AlBPSb (space group R3m) / PET-OMAD-S (machine-learned potential) / lowest optical phonon at the zone centre (negative if imaginary) 98.56 cm⁻¹
ψ-Au3In2, under biaxial strain of +1% in the (0001) plane / PBE / strain normal to the (0001) plane -0.684 %
tin silicide (SnSi2) (space group No. 74) / PBEsol / shear modulus (Hill average) 37.49 GPa / Young's modulus (Hill average) 95.48 GPa
NiFe intermetallic (space group No. 166) / PW91 (remark: doubtful: it includes the strain energy of another functional's geometry) / energy relative to the P4/mmm structure 73.83 meV/atom
KSrCO3F (space group P-6m2), +1% biaxial strain in the (11-20) plane / PBE / lattice constant a 5.358 Å / lattice constant c 4.814 Å / density 2.878 g/cm³ / mean distance to the nearest neighbour 1.859 Å / shortest distance from C to its first shell of neighbours 1.303 Å / longest distance from C to its first shell of neighbours 1.305 Å [measured: unstrained KSrCO3F (P-6m2): a = 5.26, c = 4.696 Å]
SnGeSi2O8 (space group Pm) / r2SCAN / volume 9 Å³ per atom
GaBAs2 (space group R3m) / AM05 / computed band gap 0.3 eV
palladium thiophosphate (space group No. 164) / LDA / hole mass (harmonic mean over directions) 1.195 m_e
LiNaSb2Se4 (space group No. 25), +2% strain applied along the [001] axis / r2SCAN / longest distance from Li to its first shell of neighbours 2.857 Å / mean transverse strain -0.300 %
CdAlTlTe4 (space group I-4), on the lattice of CdAlInTe4 / r2SCAN / hole mass (harmonic mean over directions) 0.297 m_e
calcium iron germanide (Ca5Fe2Ge2) (space group No. 55) / PBE / energy of formation -0.1 eV per atom
barium copper tungsten oxide (Ba2CuWO6) (space group No. 225) / PET-OMat-S (machine-learned potential) / volume 14 Å³ per atom [measured: Ba2CuWO6 (I4/m): volume 13.37 Å³/atom (diffraction)]